First-principles data

mBEEF predicts that the (100) facet of tetragonal YCuOSe in P4/nmm (7.7-Å-thick slab) has an electron affinity (EA) of 2.5 eV. rVV10 gives the (010) surface of CdGe2O5 in P-1 (9.9 Å film) an electron affinity (EA) of 5.3 eV. r²SCAN gives the (11-20) facet of trigonal SrMg2F6 in P-31m (7.9-Å-thick slab) an electron affinity (EA) of 1.9 eV. HSE06 gives the (001) facet of orthorhombic SrHN in Cmcm (13.6-Å-thick slab) an electron affinity (EA) of 1.1 eV. HSEsol predicts that a nanosheet of hexagonal ZnIn2S4 in P6_3mc (1 monolayer) (remark: doubtful) has an electron affinity (EA) of 6.7 eV. r²SCAN gives the (11-20) facet of rhombohedral MgCdHg3S5 in R3m (6.2-Å-thick slab) an electron affinity (EA) of 4.3 eV. PBEsol gives a slab cut parallel to the (10-10) plane of Li3LaAs2 (with a thickness of about 11 Å) an electron affinity (EA) of 3.6 eV. r2SCAN+D3(BJ)+SOC gives the (110) facet of tetragonal SnGe3 in I-42d (8.3 Å slab, dangling bonds saturated with H) an electron affinity (EA) of 3.5 eV. HSEsol predicts that the (010) surface of Cd4HgSe2Te3 in R3m (9.0 Å film) has an electron affinity (EA) of 4.0 eV. HSE06+D3(BJ) predicts that a nanosheet of monoclinic VPt3S2Se6 in Pm (2 layers thick) (remark: doubtful) has an electron affinity (EA) of 5.1 eV. WC predicts that the (11-20) facet of rhombohedral CaZrO3 in R3c (11.3-Å-thick slab) has an electron affinity (EA) of 2.1 eV. r²SCAN gives a tellurium-for-bromine substitution (next to 2 Ca and 1 Mn) in a sheet of Ca2MnBr6 (1-in-18 replacement) (remark: doubtful) an electron affinity (EA) of 5.7 eV. HSE06 predicts that the (110) facet of orthorhombic CaPtP in Pmc2_1 (7.7-Å-thick slab) has an electron affinity (EA) of 3.2 eV. r²SCAN predicts that the (100) facet of tetragonal SrCaGe in P4/nmm (22.0-Å-thick slab) has an electron affinity (EA) of 2.4 eV. mTASK gives a sheet of Hf2ZrS3Se3 in P31m (1 layer) (remark: doubtful) an electron affinity (EA) of 4.5 eV. PBEsol predicts that the (110) facet of monoclinic MgMnF4 in C2/c (9.2-Å-thick slab) has an electron affinity (EA) of 2.7 eV. HISS gives the (110) facet of tetragonal AgAlO2 in I-42d (5.2-Å-thick slab) an electron affinity (EA) of 3.5 eV. optB86b-vdW gives the (100) facet of tetragonal Tl2ZnF4 in I4/mmm (10.3-Å-thick slab) an electron affinity (EA) of 3.1 eV. vdW-DF3-opt1 predicts that the (010) surface of Na2ZnPH in P21/m (9.9 Å film) has an electron affinity (EA) of 2.6 eV. HSE06 gives the (11-20) surface of corundum-type V2O3 in R-3c (9.5 Å film) (remark: doubtful) an electron affinity (EA) of 4.2 eV. PBEsol gives the (100) facet of monoclinic Pb2HgS3 in C2/m (12.0-Å-thick slab) an electron affinity (EA) of 3.5 eV. HSE06 predicts that the (10-11) facet of trigonal RaCa2Sb2 in P-3m1 (11.9-Å-thick slab) has an electron affinity (EA) of 1.9 eV. HSE06 predicts that the (100) facet of orthorhombic RbO4Br in Pnma (14.1-Å-thick slab) has an electron affinity (EA) of 2.4 eV. r2SCAN+D4 predicts that the (100) facet of orthorhombic HgZnSe2 in Pna2_1 (14.3-Å-thick slab) has an electron affinity (EA) of 4.7 eV. rev-vdW-DF2 predicts that a nanosheet of hexagonal ZrSe2 in P6_3mc (3 layers thick) (remark: doubtful) has an electron affinity (EA) of 5.5 eV. Measurements on ZrSe2 (P-3m1) find an electron affinity of 5.02 eV ((001) face, photoemission threshold minus known band gap). HSE06 predicts that the (11-20) facet of trigonal NiSiP2 in P3m1 (5.2-Å-thick slab) (remark: doubtful) has an electron affinity (EA) of 4.9 eV. TASK gives the (11-20) surface of MgCdS2 in R3m (4.1 Å film) an electron affinity (EA) of 2.3 eV. HSE06 predicts that a nanosheet of HfSn4SSe9 (remark: doubtful) has an electron affinity (EA) of 5.4 eV. r²SCAN predicts that the (100) surface of Ca2PtO4 in Pbam (8.6 Å film) has an electron affinity (EA) of 3.7 eV. r²SCAN gives the (110) facet of monoclinic Pb4SnSe5 in C2/m (8.1-Å-thick slab) an electron affinity (EA) of 3.6 eV. r2SCAN+D3(BJ) predicts that a nanosheet of monoclinic Hf5S6Se4 in C2/m (1 monolayer) has an electron affinity (EA) of 5.0 eV. HSE06 predicts that the (100) facet of orthorhombic Hg2Zn3Se5 in Imm2 (6.2-Å-thick slab) has an electron affinity (EA) of 3.9 eV.